Simulation summary

- Mn2FeAl3 [P4/mmm]: MACE-MPA-0 (machine-learned potential) (remark: without LO-TO splitting) highest optical phonon frequency at Γ 322 cm⁻¹
- MgSnTe<sub>4</sub>Zn<sub>2</sub> [I-4]: r²SCAN (remark: without LO-TO splitting) highest optical phonon frequency at Γ 230 cm⁻¹
- InO<sub>2</sub>V [R-3m], +4.5% shear strain between [0001] and [1-100]: PET-OMat-S (machine-learned potential) (remark: without LO-TO splitting) highest optical phonon frequency at Γ 524 cm⁻¹
- PbSi3CGe3 [R3m]: r²SCAN (remark: without LO-TO splitting) highest optical phonon frequency at Γ 738 cm⁻¹
- Pb2HfZrO6 [P1], at 6 GPa: r²SCAN (remark: without LO-TO splitting) highest optical phonon frequency at Γ 812 cm⁻¹
- Mg6Ga3Si2Ge [C2], -1.6% biaxial strain in the (001) plane: PET-OMAD-S (machine-learned potential) (remark: without LO-TO splitting) highest optical phonon frequency at Γ 336 cm⁻¹
- Al<sub>3</sub>Mn<sub>4</sub>Si [P4/mmm]: PET-OMat-S (machine-learned potential) (remark: without LO-TO splitting) highest optical phonon frequency at Γ 348 cm⁻¹
- tetragonal GeO<sub>2</sub>, +1.8% shear strain between [001] and [100]: HSE06 (remark: without LO-TO splitting) highest optical phonon frequency at Γ 867 cm⁻¹; vs experimental value: unstrained GeO2 (rutile-type, P42/mnm): highest zone-centre phonon = 873 cm⁻¹ (300 K, micro-Raman spectroscopy)